Ba2TiSnO6 (space group Pmm2), As substituting for O (site 1 of 5), 1 in 24 / MS-PBEl / calculated widest gap in the density of states around E$_{F}$: 0.494 eV / calculated occupied-unoccupied gap: 0.494 eV
FeLiC$_{2}$O$_{6}$ (space group R$\bar{3}$) / PBEsol (remark: not the ground state) / calculated widest gap in the density of states around E$_{F}$: 0.572 eV / calculated occupied-unoccupied gap: 0.572 eV
titanium platinum nickel silicide Ti$_{2}$PtNiSi$_{2}$ (space group R3m) / HSE06 / calculated widest gap in the density of states around E$_{F}$: 1.288 eV / calculated occupied-unoccupied gap: 1.288 eV
ZrS3 (space group P21/m) / GFN1-xTB (tight binding) (remark: doubtful: it relaxed to a cell whose proportions differ from the given one's by over 8%) / calculated widest gap in the density of states around E$_{F}$: 1.055 eV / calculated occupied-unoccupied gap: 1.055 eV [observed: optical gap = 2.2 eV (ZrSe3 type, optical absorption)]
Zn$_{2}$Cd$_{2}$SeTe$_{3}$ (space group C2) / TASK / calculated widest gap in the density of states around E$_{F}$: 2.099 eV / calculated occupied-unoccupied gap: 2.099 eV
ZnCd$_{3}$S$_{3}$Te (space group P3m1) / HSEsol / calculated widest gap in the density of states around E$_{F}$: 0.497 eV / calculated occupied-unoccupied gap: 0.497 eV
strontium bismuth aluminum oxide SrBi$_{2}$Al$_{2}$O$_{7}$ (space group R32) / HSE06 / calculated widest gap in the density of states around E$_{F}$: 4.680 eV / calculated occupied-unoccupied gap: 4.680 eV
AlGa$_{2}$B$_{2}$P$_{5}$ (space group Cm), Ge atom occupying a Ga lattice site (site 2 of 2), sublattice concentration 1/10 / HSE06 / calculated widest gap in the density of states around E$_{F}$: 1.301 eV / calculated occupied-unoccupied gap: 0.000 eV
scandium indium aluminum nitride ScIn$_{2}$AlN$_{4}$ (space group P3m1), Sn atom occupying an Al lattice site, sublattice concentration 1/4 / HSE06 / calculated widest gap in the density of states around E$_{F}$: 1.370 eV / calculated occupied-unoccupied gap: 0.000 eV
actinium zinc vanadium nitride AcZn$_{2}$VN$_{4}$ (space group I$\bar{4}$2m), neutral N vacancy, 32 atoms/cell / r2SCAN0 (remark: doubtful) / calculated widest gap in the density of states around E$_{F}$: 2.070 eV
Al$_{2}$Ga$_{2}$PAs$_{3}$ (space group Fmm2) / r2SCAN / calculated widest gap in the density of states around E$_{F}$: 1.615 eV / calculated occupied-unoccupied gap: 1.615 eV
TiHfGe$_{2}$O$_{8}$ (space group Pm), S atom occupying an O lattice site (site 1 of 8), S doping level: 12.5% / HISS+SOC / calculated widest gap in the density of states around E$_{F}$: 2.504 eV / calculated occupied-unoccupied gap: 2.504 eV
NaC4N3 (space group P-1) / PBEsol / calculated widest gap in the density of states around E$_{F}$: 3.461 eV / calculated occupied-unoccupied gap: 3.461 eV
CdZnS2 (space group P3m1), neutral Zn vacancy (site 1 of 3), 36-atom cell / HSE06 (remark: doubtful: the moment doesn't fit the electron count, so bands are partly filled on this k-mesh) / calculated widest gap in the density of states around E$_{F}$: 2.023 eV / calculated occupied-unoccupied gap: 0.000 eV / net spin magnetic moment per cell: 1 μB / maximum spin magnetic moment on a single atom: 0.230 μB
Al$_{4}$Ga$_{2}$As$_{5}$Sb (space group R3), Cd atom occupying an Al lattice site (next to 4 As), sublattice concentration 1/16 / LDA / calculated widest gap in the density of states around E$_{F}$: 0.581 eV / calculated occupied-unoccupied gap: 0.000 eV
zinc molybdenum oxide Zn$_{3}$Mo$_{2}$O$_{9}$ (space group P2$_{1}$/m), Hg atom occupying a Zn lattice site (site 3 of 3), sublattice concentration 1/6 / HSE06 / calculated widest gap in the density of states around E$_{F}$: 4.487 eV / calculated occupied-unoccupied gap: 4.487 eV
cadmium zinc telluride CdZn$_{2}$Te$_{3}$ (space group Cc), Tl atom occupying a Cd lattice site, sublattice concentration 1/6 / M08-HX (remark: doubtful) / calculated widest gap in the density of states around E$_{F}$: 2.244 eV / calculated occupied-unoccupied gap: 2.244 eV
scandium gallium nitride Sc$_{5}$GaN$_{6}$ (space group C2/m), Pb atom occupying a Sc lattice site (site 2 of 3), sublattice concentration 1/15 / r2SCAN / calculated widest gap in the density of states around E$_{F}$: 1.124 eV / calculated occupied-unoccupied gap: 0.000 eV
M-NbGdO$_{4}$, Ta atom occupying a Gd lattice site, sublattice concentration 1/4 / PBEsol / calculated widest gap in the density of states around E$_{F}$: 2.750 eV / calculated occupied-unoccupied gap: 0.000 eV [observed: undoped NbGdO4 (monoclinic fergusonite, C2/c): band gap = 4.93 eV (powder, UV-vis diffuse reflectance)]
cadmium mercury selenide Cd$_{3}$HgSe$_{4}$ (space group Pmn2$_{1}$), Ga atom occupying a Hg lattice site, sublattice concentration 1/4 / HSE06 / calculated widest gap in the density of states around E$_{F}$: 1.058 eV / calculated occupied-unoccupied gap: 0.000 eV
cadmium mercury zinc selenide CdHgZn$_{2}$Se$_{4}$ (space group P1) / HSE06 / calculated widest gap in the density of states around E$_{F}$: 1.207 eV / calculated occupied-unoccupied gap: 1.207 eV
chalcopyrite GaCuTe$_{2}$ / TASK / calculated widest gap in the density of states around E$_{F}$: 1.088 eV / calculated occupied-unoccupied gap: 1.088 eV [observed: band gap = 1.23 eV (chalcopyrite)]
chalcopyrite AlCuS$_{2}$ / HSE03 / calculated widest gap in the density of states around E$_{F}$: 2.950 eV / calculated occupied-unoccupied gap: 2.950 eV [observed: band gap = 3.49 eV (chalcopyrite)]
CaIrO3-type MgGeO$_{3}$, Ni atom occupying a Ge lattice site, sublattice concentration 1/6 / HSE06 / calculated widest gap in the density of states around E$_{F}$: 2.867 eV / calculated occupied-unoccupied gap: 2.867 eV [observed: undoped MgGeO3 (Pbca): optical gap = 5.68 eV (polycrystal, 295 K, diffuse reflectance)]